Computed values

monoclinic Li2BaCaSbAs (space group C2/m, monoclinic) | DFT (r2SCAN) | volume: 25.8 Å3/atom
rhombohedral MgHfF6 (space group R-3, rhombohedral) | revPBE0+SOC | volume: 16.2 Å3/atom
tetragonal Y3Ga (space group P4/mmm, tetragonal) | DFT (LDA) | volume: 25.6 Å3/atom
orthorhombic Y4AsP2Te (space group Cmmm, orthorhombic) | hybrid DFT (HSE06) | volume: 24.6 Å3/atom
tetragonal PbGe2Si5 (space group I-42m, tetragonal) | r2SCAN50 | volume: 22.1 Å3/atom
tetragonal Cu4Sn (space group I4/m, tetragonal) | DFT (PBEsol) | volume: 13.3 Å3/atom
cubic TiIrGe (space group F-43m, cubic) | HISS+SOC | volume: 17.0 Å3/atom
orthorhombic ScGaSe2Te (space group Imm2, orthorhombic) | DFT (PBEsol) | volume: 25.3 Å3/atom
triclinic Bi2Sb4O8S (space group P-1, triclinic) | BEEF-vdW | volume: 21.1 Å3/atom
MgNi2AuN (space group P4/mmm) | hybrid DFT (HSE06) | volume: 12.0 Å3/atom
rhombohedral magnesium bromide (space group R-3m, rhombohedral) | r2SCAN+D4+SOC | volume: 27.0 Å3/atom
orthorhombic Pt4AgTiCu4 (space group Pmmm, orthorhombic) | optB88-vdW | volume: 14.6 Å3/atom
tetragonal ZrPtO4 (space group I41md, tetragonal) | DFT (r2SCAN) | volume: 11.9 Å3/atom
trigonal RbZnInBr6 (space group P312, trigonal) | r2SCAN+D3(BJ)-ATM | volume: 34.2 Å3/atom
orthorhombic Sc4As3S (space group Cmmm, orthorhombic), (001) plane strained biaxially by +1% | DFT (r2SCAN) | volume: 20.1 Å3/atom
monoclinic Ga3NSbAs (space group Cc, monoclinic) | PET-OMAD-S (machine-learned potential) | volume: 19.7 Å3/atom
monoclinic La3Y3Bi3Te2Se (space group Cm, monoclinic) | PET-MAD-S 1.6 (machine-learned potential) | volume: 31.9 Å3/atom
Li3LuAs2 (space group C2/m) | PET-MAD-S 1.6+D3(BJ) (machine-learned potential) | volume: 16.2 Å3/atom
Tl2H2I3Br (space group Fmm2) | PET-OMat-S (machine-learned potential) | volume: 34.5 Å3/atom
NaSrCO3F (space group P-6m2) | MS2 | volume: 15.4 Å3/atom
YAP (yttrium orthoaluminate) | DFT (PBEsol) | volume: 10.1 Å3/atom; vs expt.: YAlO3 (P63/mmc): volume = 12.34 Å³/atom (diffraction)
monoclinic CdZn4Al2 (space group C2/m, monoclinic) | DFT (r2SCAN) | volume: 16.4 Å3/atom
rhombohedral In3BSbAs3 (space group R3m, rhombohedral) | PET-OMat-S (machine-learned potential) | volume: 26.8 Å3/atom
rhombohedral Mg4ZnS3Se2 (space group R3m, rhombohedral), (0001) plane strained biaxially by +1% | DFT (PBEsol) | volume: 23.5 Å3/atom